{"compound": "CsSnFBr₂", "space_group": "#11", "system": "at 6 GPa", "method": "r2SCAN+SOC", "calculated bandgap [eV]": 3.22}
{"compound": "Cs₂HgSnSe₄", "space_group": "#82", "method": "LDA", "calculated bandgap [eV]": 0.83}
{"compound": "CdBr₂ (cadmium bromide)", "space_group": "#156", "method": "mBEEF", "calculated bandgap [eV]": 3.79, "experiment": "CdBr2 (R-3m): band gap = 4.5 eV"}
{"compound": "GaGe₂SbSe₅", "space_group": "#156", "system": "on the lattice of ScGe2SbSe5", "method": "r²SCAN", "calculated bandgap [eV]": 0.00}
{"compound": "Hf₂Rh₂AsP", "space_group": "#115", "method": "HSE06", "calculated bandgap [eV]": 1.29}
{"compound": "AlGa₂P₂Sb", "space_group": "#8", "system": "+2% biaxial strain in the (100) plane, other dimensions held", "method": "GW (G₀W₀@HSE06)", "calculated bandgap [eV]": 1.74}
{"compound": "Sr₂ScTaO₆", "space_group": "#148", "method": "HSE06", "calculated bandgap [eV]": 5.12}
{"compound": "zincblende mercury sulfide", "method": "HSE06", "calculated bandgap [eV]": 0.41, "experiment": "HgS (F-43m): optical gap = 0.54 eV (film, absorption edge from transmission and reflection)"}
{"compound": "Ti₂WAl₃", "space_group": "#164", "method": "HSE06", "calculated bandgap [eV]": 0.00}
{"compound": "K4SeTe", "space_group": "R-3m", "method": "DD-r2SCANH", "calculated bandgap [eV]": 3.83}
{"compound": "Sc₆AlN₇", "space_group": "#148", "method": "evGW0@r2SCAN", "calculated bandgap [eV]": 1.24}
{"compound": "akimotoite (magnesium metasilicate)", "system": "+3% uniaxial strain along [0001]", "method": "r2SCAN+D4", "calculated bandgap [eV]": 6.82, "experiment": "unstrained MgSiO3 (enstatite, Pbca): band gap = 8.8 eV (300 K, normal-incidence specular reflectance)"}